- Eu2BN2Br (R-3m, rhombohedral): the Hubbard-I limit (on PBEsol, with multiplets scaled to measurement) valence state of the f-block ion (Hubbard-I limit) 2